Calculated properties

Q: What does PBEsol+DMFT give for PtFe6Ni7 (P4/mmm) (at 1.5 GPa)?
A: The calculated band gap is 0.0 eV.

Task: estimate the DD-PBE0 result for triclinic C₄H₅NO₄Se (P1̄, no. 2) (uniaxially strained by +1.6% along [010]).
Answer: calculated band gap 5.6 eV

Q: What does HSE06+D3(BJ) give for monoclinic C₄H₂₁NO₆ (P2₁/m, no. 11) (external pressure of 0.5 GPa)?
A: The calculated band gap is 6.2 eV.

Q: What does M06-SX give for Y2CoAuO6 (R-3) (remark: doubtful)?
A: The calculated band gap is 2.0 eV.

Q: What does evGW0@PBEsol give for monoclinic C₈H₄N₂O₂ (P2₁/c, no. 14)?
A: The calculated band gap is 5.8 eV.

Q: What does hybrid DFT (HSE06) give for monoclinic Bi₃SbS₃ (P2₁/m, no. 11) ((100)-plane biaxial strain: +2%, cell clamped out of plane)?
A: The calculated band gap is 1.0 eV.

Q: What does r2SCAN+D3(BJ) give for trigonal aluminum selenide AlSe₂ (P3̄m1, no. 164)?
A: The calculated band gap is 0.0 eV.

Task: estimate the PBEsol+DMFT result for cubic Ti-Ni-Ag compound TiNi₄Ag (F4̄3m, no. 216) (external pressure of 10 GPa).
Answer: calculated band gap 0.0 eV

Q: What does DFT (LDA) give for Na2Ga2SeTe3 (Fmm2) (+1.2% biaxial strain in the (010) plane)?
A: The calculated band gap is 0.3 eV.

Q: What does HSEsol give for orthorhombic Cr-Ru-Mg-Zn compound CrRu₂MgZn (Pmmn, no. 59) ((100)-plane biaxial strain: +2.25%, cell clamped out of plane)?
A: The calculated band gap is 0.0 eV.

Q: What does DFT (r2SCAN) give for tetragonal MnSn₂ (manganese distannide) (I4/mcm, no. 140) ((110)-plane biaxial strain: +2.4%, cell clamped out of plane)?
A: The calculated band gap is 0.0 eV.

Q: What does hybrid DFT (HSE06) give for orthorhombic U₄B₃C₅ (Pmm2, no. 25) (uniaxially strained by +2.4% along [100])?
A: The calculated band gap is 0.0 eV.

Q: What does hybrid DFT (HSE06) give for hexagonal CdZnSSe (P6₃mc, no. 186)?
A: The calculated band gap is 2.2 eV.
Experiment gives Cd0.5Zn0.5S0.5Se0.5 (wurtzite, P63mc) a band gap of 2.45 eV (film, 300 K, optical transmission).

Task: estimate the DFT-PBEsol result for monoclinic calcium manganese sulfide Ca₂MnS₃ (C2/m, no. 12) (external pressure of 2 GPa).
Answer: calculated band gap 0.8 eV

Task: estimate the PBEsol+DMFT result for tetragonal cobalt zirconium silicide Co₂ZrSi₂ (I4/mmm, no. 139) (uniaxially strained by -3% along [100]).
Answer: calculated band gap 0.0 eV

Q: What does HSE06+D3 give for monoclinic C₂H₉N₄O₄P (Cc, no. 9) (external pressure of 1 GPa)?
A: The calculated band gap is 6.5 eV.

Task: estimate the DFT (r2SCAN) result for monoclinic yttrium scandium antimonide Y₅ScSb₆ (C2/m, no. 12) ((001) plane strained biaxially by -1.5%).
Answer: calculated band gap 0.0 eV

Task: estimate the N12-SX result for cubic silver germanide Ag₇Ge (Fm3̄m, no. 225).
Answer: calculated band gap 0.0 eV

Q: What does SCAN+rVV10 give for In4AlP3Sb2 (Imm2) (at 8 GPa)?
A: The calculated band gap is 0.6 eV.

Task: estimate the rev-vdW-DF2 result for trigonal InSb₄Te₇ (P3̄m1, no. 164) ((0001) plane strained biaxially by -0.8%).
Answer: calculated band gap 0.0 eV

Q: What does DD-RSH-CAM give for CdI2-type silicon disulfide (shear strain of +2.25% between the [0001] and [11̄00] directions)?
A: The calculated band gap is 2.5 eV.

Q: What does hybrid DFT (HSE06) give for trigonal magnesium beryllium cadmium telluride Mg₂BeCd₃Te₆ (P3m1, no. 156) ((0001) plane strained biaxially by -1%)?
A: The calculated band gap is 2.0 eV.

Task: estimate the rVV10 result for monoclinic C₄H₄N₈ (P2₁/c, no. 14).
Answer: calculated band gap 2.2 eV

Task: estimate the WC result for Zr4AuHgC2 (P-6m2).
Answer: calculated band gap 0.0 eV

Q: What does hybrid DFT (HSE06) give for Pd2TeSeS2 (P1) (+0.5% biaxial strain in the (001) plane)?
A: The calculated band gap is 1.1 eV.

Task: estimate the r2SCAN0 result for monoclinic ordered SnSe₀.₂₅S₀.₇₅ (Pm, no. 6).
Answer: calculated band gap 1.4 eV
Experiment gives SnSe0.25S0.75 (alloy, orthorhombic, Pnma) a smallest direct gap of 1.2 eV (film, UV-Vis transmission).

Q: What does r2SCAN+rVV10 give for triclinic C₂BrNO (P1̄, no. 2) (keeping the C₂ClNO lattice)?
A: The calculated band gap is 2.8 eV.

Q: What does DFT (r2SCAN) give for tetragonal Zr-W-Zn compound Zr₅WZn₂ (I4/mmm, no. 139) (keeping the Ti₅WZn₂ lattice)?
A: The calculated band gap is 0.0 eV.

Task: estimate the HSE06+D3(BJ) result for monoclinic PdGeS₄ (P2/m, no. 10).
Answer: calculated band gap 0.6 eV

Task: estimate the PBE0 result for orthorhombic TiGeO₄ (Cmmm, no. 65) (keeping the ZrGeO₄ lattice).
Answer: calculated band gap 3.0 eV

Q: What does hybrid DFT (HSE06) give for K2NiF4-type La₂NiO₄?
A: The calculated band gap is 2.6 eV.
As measured, it has a band gap of 4.0 eV (K2NiF4 type).

Q: What does mBEEF give for trigonal NbGe₂O₆ (P3̄1m, no. 162)?
A: The calculated band gap is 0.0 eV.